First-principles data

* rhombohedral Nb2AgLiO6 (space group R-3, #148): r2SCAN+rVV10 mean atomic volume 12.2 Å³ per atom
* tetragonal ThY2SbO4 (space group P4/mmm, #123): r2SCAN+rVV10 mean atomic volume 17.7 Å³ per atom
* Cu2Au7HgAlO2 (space group P3m1): r2SCAN+rVV10 mean atomic volume 14.9 Å³ per atom
* tetragonal zirconium silicon selenide (ZrSiSe) (space group P4/nmm, #129): r2SCAN+rVV10 mean atomic volume 18.5 Å³ per atom; vs experiment: volume 18.30 Å³/atom (diffraction)